DFT results

Q: What does DFT-r2SCAN give for MgH2(311) (#205)?
A: The surface energy is 0.6 J/m2.

Task: estimate the G0W0 with the Bethe-Salpeter equation (from r2SCAN) result for H3AsO3 (#148) (remark: estimated for the indirect exciton, with the direct one at 5.91 eV).
Answer: calculated optical gap by G0W0 and the Bethe-Salpeter equation 5.80 eV

Task: estimate the r2SCAN, on the structure from HSE06, of the electrons alone, at long wavelengths result for NaLiB2C2N2H6 (#164).
Answer: refractive index in r2SCAN 1.554 and birefringence in r2SCAN 0.181

Task: estimate the PBEsol, for the best-conducting or the mean polarisation result for Li6Zr2Pt4Cd3 (I4/mmm) (wavelength: 633, thickness: 10).
Answer: energy of the lowest plasmon for the best-conducting or the mean polarisation 11.35 eV

Q: What does DD-r2SCANH with spin-orbit coupling give for CsAlF4 (I41/a)?
A: The excess of the least direct gap over the band gap by DD-r2SCANH is 0.03 eV.

Q: What does DFT-r2SCAN give for RbAuO2 (Cmcm)?
A: The electronic permittivity by r2SCAN is 3.25.

Q: What does r2SCAN+rVV10 give for CuTiSb (#216)?
A: The volume is 19 Å³/atom.

Task: estimate the PET-OMat, harmonic, on a structure that the potential relaxed and DFT didn't result for DyTaN2 (P63/mmc).
Answer: lowest optical phonon at Γ (negative if imaginary) by a learned potential 84 cm⁻¹, highest phonon at Γ without the LO shift by a learned potential 649 cm⁻¹, lowest phonon among the waves that double the cell (negative if imaginary) by a learned potential 52 cm⁻¹, most imaginary phonon (negative, or 0 if there is none) by a learned potential 0 cm⁻¹, top of the phonon spectrum by a learned potential 649 cm⁻¹ and mean phonon frequency by a learned potential 340 cm⁻¹

Q: What does DFT-r2SCAN give for AlCr2C MAX phase?
A: The net moment is 0.0 μB/atom.

Task: estimate the rev-vdW-DF2 result for KNbS2 (P63/mmc).
Answer: volume 20 Å³/atom
Experiment gives it a volume of 19.65 Å³/atom (diffraction).

Q: What does DFT-PBEsol give for Ca2InH2 (I4/mmm)?
A: The energy of formation is -0.5 eV/atom.

Task: estimate the DFT-HSE06 result for LiSrP (P-6m2).
Answer: calculated least direct gap 1.76 eV

Q: What does r2SCAN, Reuss's bound at 300 K give for GaPtDy (#62)?
A: The Reuss bulk modulus at 300 K by r2SCAN is 117.3 GPa.

Task: estimate the DFT-r2SCAN result for Sn4Hg6Na3F23 (#5).
Answer: density 5.65 g/cm³, energy above competing phases 52 meV/atom and cohesive energy 3.40 eV/atom

Task: estimate the r2SCAN+rVV10 result for Ga2SrSiS6 (#1).
Answer: net moment 0.0 μB/atom

Q: What does r2SCAN+rVV10 give for Pd2Ca3H7 (#139)?
A: The density is 4.13 g/cm³, the energy above competing phases is 8 meV/atom, the cohesive energy is 3.28 eV/atom and the states at Fermi level is 0.10 per eV per atom.

Task: estimate the DFT-HSE06 result for Ca6SiN2Se (#65).
Answer: calculated least direct gap 0.94 eV, density 2.87 g/cm³ and energy above competing phases -8 meV/atom

Q: What does DFT-r2SCAN give for NiNa2Se2 (#36)?
A: The static permittivity is 12.

Q: What does DFT-r2SCAN give for Sc2NH2 (#164)?
A: The net moment is 0.0 μB/atom.

Q: What does DFT-r2SCAN give for ScCa2S3 (#164)?
A: The density is 2.93 g/cm³, the energy above competing phases is 42 meV/atom, the cohesive energy is 5.15 eV/atom and the states at Fermi level is 0.28 per eV per atom.

Q: What does r2SCAN+rVV10 give for VP2 (C2/m)?
A: The energy of formation is -0.7 eV/atom.

Q: What does PBEsol with the coupling to phonons give for TaGa3 (I4/mmm)?
A: The Sommerfeld coefficient γ is 2.07 mJ/(mol K²).

Task: estimate the DFT-PBEsol result for BaHI (P4/nmm).
Answer: change of the mean refractive index with pressure 29.59 10⁻³ per GPa, largest stress-optic coefficient 12.57 per TPa and largest acousto-optic figure of merit for longitudinal sound 45.79 10⁻¹⁵ s³/kg

Q: What does r2SCAN+rVV10 give for HgBr2 (#122)?
A: The volume is 32 Å³/atom.
Measurements on HgBr2 (Cmc21) find a volume of 32.73 Å³/atom (diffraction).